Simulation summary

Task: estimate the LDA result for a nanosheet of ordered Sb₂Se₁.₅Te₁.₅ (remark: doubtful).
Answer: electron affinity 4.31 eV

Q: What does PBEsol give for a neutral Nb-on-Ta antisite (site 1 of 2) in TiTaNbO6 [C2/m] (36-atom cell)?
A: The mean outward shift of the defect site's first shell of neighbours is 0.009 Å and the largest shift of a host atom is 0.070 Å.

Task: estimate the WC result for hexagonal Na3Bi [P63/mmc] (remark: doubtful: it includes the strain energy of another functional's geometry).
Answer: formation energy -0.40 eV/atom
In the lab, Na3Bi (P63/mmc) shows a formation enthalpy of -191 kJ/mol.

Task: estimate the PBE result for the Ni_{Pt} defect (next to 8 Fe, 2 Pd and 2 Pt) in Fe₄Pt₃Pd [No. 65] (doped with 8.33% nickel).
Answer: density of states within about 0.4 eV of the Fermi level 0.766 states/eV per atom, spin polarisation near the Fermi level -47.07 %, net spin moment of the cell 52.71 μB and largest spin moment on one atom 2.940 μB

Q: What does PBEsol give for a (0001) slab of β-Si₃N₄ [No. 176] (slab thickness = 4.4 Å)?
A: The calculated smallest direct gap is 1.346 eV.
Measurements on bulk Si3N4 (γ, spinel, Fd-3m) find a band gap of 5.05 eV (direct).

Task: estimate the PBEsol result for a (100) slab of ordered GaP₀.₅Sb₀.₅ [No. 31] (slab thickness = 8.3 Å).
Answer: ionization energy 5.15 eV

Q: What does PBE give for the N_{O} defect (3-fold site) in SrAg₄PbO₄ [No. 5] (1/12 substitution)?
A: The lattice constant a is 8.959 Å, the lattice constant b is 9.065 Å, the lattice constant c is 6.398 Å, the mean distance from the doped site to its 2 nearest neighbours is 2.036 Å and the change in volume per atom is 0.458 %.

Q: What does r2SCAN give for the Al_{Zn} defect (site 3 of 3) in ordered Mg₀.₂₅Zn₀.₇₅O [No. 156] (1/12 substitution)?
A: The lattice constant a is 3.249 Å, the lattice constant c is 10.37 Å, the mean distance from the doped site to its 4 nearest neighbours is 1.804 Å and the change in volume per atom is -0.078 %.

Task: estimate the PBE result for a (0001) slab of 4H-Ge (H-terminated 6.7 Å slab).
Answer: calculated band gap 0.60 eV

Task: estimate the TPSS result for the V_{Y}⁰ defect (site 1 of 2) in Y₂TaNbO₈ [No. 5] (24-atom simulation cell, with respect to the elemental phases) (remark: doubtful: it includes the strain energy of another functional's geometry).
Answer: formation energy 14.73 eV

Task: estimate the PBE result for CdMgSSe [No. 160].
Answer: lattice constant a 4.221 Å and lattice constant c 20.56 Å

Q: What does PBE give for the (100) surface of TiIrSi2 [Pmn21] (7.8 Å film)?
A: The density of states within about 0.2 eV of the Fermi level is 0.573 states/eV per atom.

Q: What does HSE06@PBE give for the (110) surface of AlN [F-43m] (10.8 Å film)?
A: The calculated smallest direct gap is 4.065 eV.
Experiment gives AlN (F-43m) a smallest direct gap of 5.93 eV (film, spectroscopic ellipsometry).

Q: What does optB88-vdW give for a nanosheet of SnPtSe₄ [No. 12] (1L)?
A: The electron affinity is 4.92 eV.

Q: What does PET-OMAD-S (machine-learned potential) give for AgHf₂N₃ [No. 166] (remark: without LO-TO splitting)?
A: The highest zone-center phonon frequency is 689 cm-1.

Task: estimate the r2SCAN result for the Tl_{K} defect in K₂WCl₆ [No. 225] (1/8 substitution) (remark: doubtful).
Answer: density of states within about 0.4 eV of the Fermi level 0.779 states/eV per atom

Task: estimate the vdW-DF-cx result for a (11-20) slab of WZ InP (slab thickness = 4.2 Å) (remark: doubtful: it includes the strain energy of another functional's geometry).
Answer: surface energy 0.64 J/m2
Experimentally, InP (F-43m) has a surface energy of 0.86 J/m² ((110) face, fracture surface energy).

Task: estimate the PBE0@PBE result for In₄GaAlP₆ [No. 1].
Answer: calculated widest gap near the Fermi level 2.595 eV and calculated gap between filled and empty levels 2.595 eV

Task: estimate the LDA result for TiSi₃C₄ [No. 156] (remark: doubtful: it includes the strain energy of another functional's geometry).
Answer: formation energy -0.15 eV/atom

Q: What does PBE give for Nb₃B₂ [No. 127]?
A: The formation energy is -0.66 eV/atom.

Task: estimate the r2SCAN result for the (11-20) surface of CdNiSe2 [R3m] (4.1 Å film) (remark: doubtful).
Answer: work function 5.45 eV

Q: What does vdW-DF2 give for a nanosheet of CuCrBr₄ [No. 10] (1L)?
A: The net magnetic moment is 0.50 μB/atom.

Q: What does PBEsol give for anti-NiAs-type NbN (remark: doubtful: it includes the strain energy of another functional's geometry)?
A: The formation energy is -1.36 eV/atom.
In the lab, NbN (phase not stated) shows a formation enthalpy of -56.2 kcal/mol (298 K).

Q: What does rVV10 give for a neutral Ti-on-Ta antisite in TiTaRe2 [Fm-3m] (32-atom cell)?
A: The density of states within about 0.4 eV of the Fermi level is 0.568 states/eV per atom.

Q: What does PBEsol give for a nanosheet of TaWS₄?
A: The density of states within about 0.4 eV of the Fermi level is 0.448 states/eV per atom.

Q: What does PBEsol give for the V_{N}⁰ defect (next to 2 Ge and 2 Si) in SnGe₃Si₂N₈ [No. 160] (calculated in a cell of 28 atoms)?
A: The calculated widest gap near the Fermi level is 0.356 eV and the calculated gap between filled and empty levels is 0.000 eV.

Q: What does PBE give for YCd4SbS4 [P4/mmm]?
A: The density of states within about 0.4 eV of the Fermi level is 0.197 states/eV per atom.

Task: estimate the PET-OMat-S (machine-learned potential) result for Ni2AsBi [P-6m2].
Answer: elastic constant C44 28.66 GPa, Poisson's ratio (Hill average) 0.379, longitudinal speed of sound in a polycrystal 3.843 km/s, transverse speed of sound in a polycrystal 1.696 km/s and elastic Debye temperature 221.4 K

Q: What does PBE+D3(BJ) give for In substituting for Mo (site 3 of 4) in Mo4S7Se [P3m1] (1 in 16)?
A: The lattice constant a is 3.183 Å, the lattice constant c is 24.36 Å, the mean distance from the doped site to its 6 nearest neighbours is 2.613 Å and the change in volume per atom is 1.215 %.

Q: What does PBE give for ordered Hf₀.₅Zr₀.₅O₂ [No. 11]?
A: The mean distance from Zr to its 4 nearest neighbours is 2.074 Å.

Task: estimate the r2SCAN result for the (010) surface of CaF2 [Pnma] (8.9 Å film).
Answer: electron affinity 0.69 eV

Task: estimate the LDA result for a (11-20) slab of ScNbCo₂Sb₂ [No. 160] (slab thickness = 8.3 Å).
Answer: ionization energy 4.40 eV